formula; space group; system; theory; remark; result; experiment
tetragonal Ag8Al; I4/mmm; at the lattice parameters of Ag8Pb; BLYP; doubtful; average DOS within approximately ±0.2 eV of the Fermi level 0.328 states/eV per atom; -
tetragonal Lu2FeO4; I4/mmm; -; DFT-PBEsol; -; "average DOS within approximately ±0.2 eV of the Fermi level 0.287 states/eV per atom; spin polarization near EF -66.31 %; maximum local spin moment 2.224 Bohr magnetons"; -
monoclinic Cu2Sn3GeTe6; C2/m; -; DFT (LDA); -; average DOS within approximately ±0.4 eV of the Fermi level 0.385 states/eV per atom; -
triclinic SrSbVO5; P-1; -3% equibiaxial strain in (100); DFT-r2SCAN; -; calculated electronic band gap 2.16 eV; -
tetragonal UCuP2; I4/mmm; +4.5% equibiaxial strain in (001); DFT-r2SCAN; -; net spin moment 0.46 μB/atom; unstrained UCuP2 (I4/mmm): saturation moment per atom 0.245 μB (single crystal, magnetisation)
orthorhombic AlBiS; Cmc21; biaxially strained by -3% in the (001) plane, cell otherwise fixed; DFT-PBEsol; -; calculated electronic band gap 0.00 eV; -
C22H25Br2NO2S2Si; P-1; -; optB88-vdW; doubtful: it includes the strain energy of another functional's geometry; formation energy from the elements -0.14 eV/atom; -
orthorhombic BaSrGa6AlIn; Imm2; -1% equibiaxial strain in (010); DFT-PBEsol; -; calculated electronic band gap 0.00 eV; -
hexagonal FeGaO3 (gallium iron oxide); P63/mmc; spin spiral with a rotation angle of 90°; DFT-PBEsol; -; maximum local spin moment 4.058 Bohr magnetons; FeGaO3 (Pc2_1n, Pna21): ordered moment 3.9 μB (for Fe, Fe1 site)
WNi2; Cmcm; -2% biaxial strain in the (001) plane; DFT-r2SCAN; -; "longest W bond length in the first coordination shell 2.593 Å; lattice strain perpendicular to the (001) planes 1.337 %"; -
trigonal Nb2C (niobium hemicarbide); P-3m1; -; DFT-PBEsol; -; lowest zone-centre optic mode frequency (negative when imaginary) 155.8 1/cm; -
orthorhombic Nb5Ni; Cmmm; ε_[001] = +2%, uniaxial; DFT-r2SCAN; -; "lattice parameter along the a axis 4.542 Å; unit cell dimension b 13.21 Å; c 3.365 Å; volumetric mass density 8.606 g/cc; nearest-neighbor distance averaged over all atoms 2.726 Å; shortest Nb nearest-neighbour distance 2.725 Å"; -
V3C2; Cmcm; -; DFT-r2SCAN; -; "average DOS within approximately ±0.2 eV of the Fermi level 0.454 states/eV per atom; isotropic shear modulus μ (Hill approximation) 174.9 GPa; Hill Young's modulus EH 436.1 GPa; VRH Poisson's ratio 0.247; vL (polycrystal) 9.268 km/s; speed of sound (shear waves, polycrystal) 5.374 km/s"; -
trigonal ZrO2 (zirconium(IV) oxide); P3121; at the lattice parameters of TiO2; DFT-PBEsol; -; calculated electronic band gap 4.76 eV; unstrained ZrO2 (phase not stated): band gap 5.8 eV
NiPb4; P3121; -; optB86b-vdW; -; average DOS within approximately ±0.4 eV of the Fermi level 0.534 states/eV per atom; -
rhombohedral CB4Cl6O; R3m; pressurized to 0.5 GPa; HSE06+D3; -; lowest zone-centre optic mode frequency (negative when imaginary) 34.53 1/cm; -
trigonal KAgPtF6; P312; +2% equibiaxial strain in (0001); B3LYP; -; "strong-absorption edge at α = 10 × 10⁴ cm⁻¹ 4.495 eV; reflectance (589 nm) 4.812 %; refractive index at a wavelength of 589 nm 1.562; extinction coefficient k at 589 nm 0.000; refractive index at a wavelength of 193 nm 1.715; extinction coefficient k at 193 nm 0.007"; -
BaRu2Sb2; I4/mmm; -; DFT-r2SCAN; -; average DOS within approximately ±0.2 eV of the Fermi level 0.335 states/eV per atom; -
monoclinic TiVPtS6; Cm; -1% equibiaxial strain in (010); DFT (LDA); -; "maximum local spin moment 0.851 Bohr magnetons; E(ε) − E(0) 1.310 meV atom⁻¹; mean in-plane stress (negative in compression) -1.280 GPa"; -
hexagonal SiO2 (silicon(IV) oxide); P6222; -; non-SCC DFTB (tight binding); -; relative energy E_rel (reference: P1 structure) -23.20 meV atom⁻¹; -
trigonal PdAs2O6 (palladium(II) metaarsenate); P-31m; -1% equibiaxial strain in (10-10); LAK; -; average DOS within approximately ±0.2 eV of the Fermi level 0.446 states/eV per atom; -
monoclinic Cu2Te (dicopper telluride); C2/m; -; r2SCAN+rVV10+SOC; -; volume per atom 18.7 Å3/atom; -
H4MnAs3NS6; R3; -; PET-OMat-S (machine-learned potential); -; volume per atom 18.6 Å3/atom; volume 17.63 Å³/atom (93 K, diffraction)
orthorhombic Mn3Co3Ni2; Immm; -; DFT (LDA); -; net spin moment 1.47 μB/atom; -
orthorhombic ZnTe (zinc telluride); Pnma; pressurized to 2 GPa; DFT-PBEsol; -; hole effective mass (harmonic mean over directions) 0.237 m_e; ZnTe (F-43m) at ambient pressure: hole mass 0.6 m_e (300 K)
Na4ZnP2; R-3m; -; PET-MAD-S 1.6+D3(BJ) (machine-learned potential); -; K0 27 GPa; -
tetragonal AsS2; P42nm; -; HSEsol; -; calculated electronic band gap 0.00 eV; -
ZrAuCuIn; F-43m; -; PET-OMat-S (machine-learned potential); -; "vL (polycrystal) 3.878 km/s; speed of sound (shear waves, polycrystal) 1.722 km/s; elastic Debye temperature θD 219.3 K"; -
C4H5IN2O; P-1; -; r2SCAN+D3(BJ); doubtful; average electron effective mass 1.45 m_e; -
CdHg4Se2Te3; I-4m2; -; DFT-r2SCAN; -; "single-crystal elastic constant C44 18.00 GPa; VRH Poisson's ratio 0.363; vL (polycrystal) 2.890 km/s; speed of sound (shear waves, polycrystal) 1.339 km/s; elastic Debye temperature θD 139.8 K"; -
TaW5; C2/m; -; PET-OMAD-S (machine-learned potential); -; lowest zone-centre optic mode frequency (negative when imaginary) 129.4 1/cm; -
tetragonal Pb3CdSe4; P4/mmm; P4mm atomic arrangement; DFT-r2SCAN; -; energy per atom referenced to the P4/mmm atomic arrangement 0.001 meV atom⁻¹; -